Simulation summary

We ran HSE06 with spin-orbit coupling on InSiS3 (R-3) and found that its calculated band gap is 2.2 eV.
Experimentally, CaO (Fm-3m) has an optical gap of 6.9 eV (at an unstated temperature). When calcium oxide (CaO) is calculated with hybrid DFT (HSE06), the calculated band gap is 5.3 eV.